DFT results

[r²SCAN] Ag2O3 (space group Fdd2): a = 10.51 Å, lattice parameter b = 12.92 Å, c-axis length = 3.681 Å; vs expt.: a = 10.49, b = 12.869, c = 3.664 Å (diffraction, on the paper's own axes)
[rVV10] As2Te3 (space group P-1), P substituting for As, 1 in 14: a = 4.161 Å, lattice parameter b = 4.163 Å, c-axis length = 10.16 Å, average distance from the dopant site to its 6 nearest neighbors = 2.990 Å, relative change in volume per atom = 0.248 %
[GGA-PBEsol] YVGe (space group P4/nmm), erbium substitutional on yttrium, site fraction 1/8: a = 3.861 Å, c-axis length = 7.583 Å, average distance from the dopant site to its 4 nearest neighbors = 2.868 Å, relative change in volume per atom = -0.056 %
[r²SCAN] Sc2Pd5Al (space group Pbam), cobalt substitutional on palladium (next to 2 Al, 7 Pd and 4 Sc), site fraction 1/20: a = 5.573 Å, lattice parameter b = 10.91 Å, c-axis length = 4.102 Å, average distance from the dopant site to its 13 nearest neighbors = 2.808 Å, relative change in volume per atom = -1.134 %
[r²SCAN] MgPb3S3Se (space group R3m): a = 4.107 Å, c-axis length = 41.12 Å
[r²SCAN] LiLa2AuO2Te2 (space group P-4m2): a = 4.240 Å, c-axis length = 9.691 Å
[GGA-PBEsol] FeCoNi4 (space group Pm): a = 3.467 Å, lattice parameter b = 3.518 Å, c-axis length = 5.459 Å, density = 9.192 g/cc, mean NN distance = 2.435 Å, average distance d_avg from Ni to the 12 nearest atoms = 2.461 Å
[r²SCAN] Ti2AlC MAX phase (space group P63/mmc), zinc substitutional on titanium, site fraction 1/16: a = 3.052 Å, c-axis length = 13.73 Å, average distance from the dopant site to its 3 nearest neighbors = 2.224 Å, relative change in volume per atom = -0.128 %
[rev-vdW-DF2] Ge2Sb2S2Te3 (space group Cm): a = 7.076 Å, lattice parameter b = 4.081 Å, c-axis length = 17.38 Å, density = 5.582 g/cc, mean NN distance = 2.802 Å, average distance d_avg from Sb to the 3 nearest atoms = 2.845 Å
[r²SCAN] NbTi3O8 (space group Cm), nitrogen substitutional on oxygen (site 3 of 8), site fraction 1/24: a = 10.36 Å, lattice parameter b = 3.834 Å, c-axis length = 7.689 Å, average distance from the dopant site to its 3 nearest neighbors = 1.925 Å, relative change in volume per atom = -0.018 %
[r²SCAN] D019 Fe3Sn (space group P63/mmc), magnesium substitutional on tin, site fraction 1/6 (remark: doubtful: the cells may differ in a second way, such as a distortion that only some of them made, so their differences needn't come from the stated change): a = 5.478 Å, c-axis length = 4.325 Å, average distance from the dopant site to its 12 nearest neighbors = 2.733 Å, relative change in volume per atom = -0.805 %
[GGA-PBEsol] Ga2AlP3 (space group P3m1), indium substitutional on aluminum (site 1 of 2), site fraction 1/8: a = 3.863 Å, c-axis length = 18.92 Å, average distance from the dopant site to its 4 nearest neighbors = 2.494 Å, relative change in volume per atom = 0.850 %